First-principles data

Y<sub>6</sub>CSe<sub>3</sub>S<sub>2</sub> (C2/m), (010) slab, 11.6 Å film by PET-MAD-S 1.6 (machine-learned potential) => surface energy σ 0.9 J/m2
TiCoSn (P6<sub>3</sub>/mmc), (11-20) slab, 8.8 Å film by GGA-PBEsol => surface energy σ 1.7 J/m2
Ni<sub>5</sub>Si<sub>2</sub> (Cccm), (010) slab, 11.0 Å film by HSE => calculated VBM–CBM gap 0.0 eV
Nb<sub>5</sub>Au<sub>2</sub> (I4/mmm), neutral missing Nb atom (V<sub>Nb</sub>) (next to 14 Nb), 35-atom cell, Nb-rich by HSE (remark: doubtful: it includes the strain energy of another functional's geometry) => E<sub>f</sub> 4.2 eV
In2Ga2STe3 (R3m), (11-20) surface, 4.1 Å film by GGA-PBEsol => average nearest-neighbor distance 2.696 Å, vertical distance between the film's topmost and bottommost nuclei 2.907 Å, closest atom–atom distance 2.506 Å
rock salt HfN (Fm-3m), Zr on the Hf site (Zr<sub>Hf</sub>), 1 in 27 by r2SCAN+SOC (remark: doubtful: it includes the strain energy of another functional's geometry) => energy of substitution -0.2 eV
FePt<sub>4</sub>Zn (P4/mmm), (110) slab, 5.8 Å film by HSE03 => magnetic moment 0.7 μB/atom
HgZn<sub>5</sub>Se<sub>6</sub> (R3), neutral Zn interstitial (Zn<sub>i</sub>), 24-atom cell by HSE => calculated widest gap in the density of states around E<sub>F</sub> 1.154 eV, calculated energy gap between occupied and unoccupied states 1.154 eV
ZrGeO4 (I41/a) by HISS => calculated widest gap in the density of states around E<sub>F</sub> 6.909 eV, calculated energy gap between occupied and unoccupied states 6.909 eV
Y2RhPd (Fm-3m), (110) surface, 7.3 Å film by HSE (remark: doubtful: it includes the strain energy of another functional's geometry) => surface energy σ 1.2 J/m2
MoPt2Ag (P4/mmm), (110) surface, 3.9 Å film by GGA-PBEsol (remark: doubtful) => mean density of states in a window of roughly ±0.2 eV centred on E<sub>F</sub> 1.065 states/eV per atom
InGaB<sub>2</sub>As<sub>4</sub> (P1) by r²SCAN => hole eff. mass (directional harmonic avg.) 0.157 m_e
BaIrIn<sub>2</sub> (Cmcm), (001) slab, 4.0 Å film by HSE => calculated VBM–CBM gap 0.0 eV
Zr<sub>4</sub>AuGe (P4/mcc), Al on the Ge site (Al<sub>Ge</sub>), 1 in 4 by r²SCAN => mean density of states in a window of roughly ±0.4 eV centred on E<sub>F</sub> 0.947 states/eV per atom
InSiS<sub>3</sub> (C2/m), two-dimensional crystal, 1 layer by mTASK => hole eff. mass (directional harmonic avg.) 0.891 m_e
Hf<sub>6</sub>PtSe<sub>2</sub> (P-62m) by r²SCAN => heat of formation -0.8 eV per atom
BiSBr (P2<sub>1</sub>/m), neutral interstitial Li atom (Li<sub>i</sub>), 24-atom cell, from the pure elements by r2SCAN+D3(BJ) => E<sub>f</sub> -1.2 eV
Ag3AsS4 (Pmn21), Nb substituting for Ag (site 2 of 2), 1 in 12 by r²SCAN => unit-cell parameter a 7.798 Å, b lattice parameter 7.052 Å, c-axis lattice parameter 6.701 Å, mean dopant-site bond length (CN = 4) 2.314 Å, volume change per atom 1.745 %
AgIn<sub>2</sub>Te<sub>3</sub>I (Cm), (010) slab, 8.9 Å film by r²SCAN => surface energy σ 0.3 J/m2
Ru<sub>5</sub>Pt<sub>7</sub> (Cm), neutral missing Ru atom (V<sub>Ru</sub>) (site 1 of 5), 36-atom cell by GGA-PBEsol => mean density of states in a window of roughly ±0.4 eV centred on E<sub>F</sub> 1.028 states/eV per atom
Sc3IrGa2Al3 (P-62m), (10-10) surface, 5.7 Å film by HSE => calculated VBM–CBM gap 0.0 eV
La6ZnIn5 (Cmmm), (010) surface, 16.4 Å film by SOGGA (remark: doubtful: it includes the strain energy of another functional's geometry) => surface energy σ 0.9 J/m2
MnI4 (P-1), Fe substituting for Mn, 1 in 6 by rVV10 => unit-cell parameter a 6.888 Å, b lattice parameter 7.452 Å, c-axis lattice parameter 7.457 Å, mean dopant-site bond length (CN = 6) 2.681 Å, volume change per atom -0.673 %
PdF<sub>3</sub> (P321), (10-10) slab, 15.6 Å film by r2SCAN+SOC => calculated VBM–CBM gap 0.0 eV
BaSrRhGe (R3m), Hf on the Sr site (Hf<sub>Sr</sub>), 1 in 7 by HSE (remark: doubtful) => energy of substitution 0.4 eV
ordered MgS<sub>0.5</sub>Te<sub>0.5</sub> (R3m), neutral missing S atom (V<sub>S</sub>), 64-atom cell, from the pure elements by PBEsol+D3(BJ) (remark: doubtful: it includes the strain energy of another functional's geometry) => E<sub>f</sub> 4.7 eV
SrCuInSe<sub>3</sub> (P2<sub>1</sub>/m), neutral missing In atom (V<sub>In</sub>), 24-atom cell by r²SCAN => average outward displacement of the defect's nearest neighbors 0.102 Å, maximum host-atom displacement 0.396 Å
alpha-V<sub>2</sub>O<sub>5</sub>, Al on the vanadium site (Al<sub>V</sub>), 1 in 8 by r²SCAN => calculated widest gap in the density of states around E<sub>F</sub> 1.510 eV, calculated energy gap between occupied and unoccupied states 1.510 eV; vs experiment: undoped V2O5 (orthorhombic alpha-V2O5, Pmmn): optical gap = 2.47 eV (powder, UV-Vis absorption)
CoPt2Pd (R-3m) by PET-OMat-S (machine-learned potential) => isotropic shear modulus μ (Hill approximation) 74.07 GPa, VRH-averaged elastic modulus E 197.6 GPa, C<sub>11</sub> 335.7 GPa, C<sub>12</sub> 150.4 GPa, C<sub>13</sub> 123.5 GPa, C<sub>33</sub> 319.6 GPa
PtNi<sub>3</sub>Si<sub>5</sub> (P3m1), In on the Si site (In<sub>Si</sub>) (site 5 of 5), 1 in 20 by r²SCAN => energy of substitution 1.5 eV
MoOCl3 (P21/c), neutral O vacancy, 40-atom cell by HSE12 => calculated widest gap in the density of states around E<sub>F</sub> 2.400 eV, calculated energy gap between occupied and unoccupied states 2.400 eV, net spin magnetization integrated over the cell 10 μ_B, maximum site-projected spin moment 2.138 μ_B
HfPd<sub>3</sub>Al<sub>2</sub> (P-3m1) by N12 => mean density of states in a window of roughly ±0.4 eV centred on E<sub>F</sub> 0.469 states/eV per atom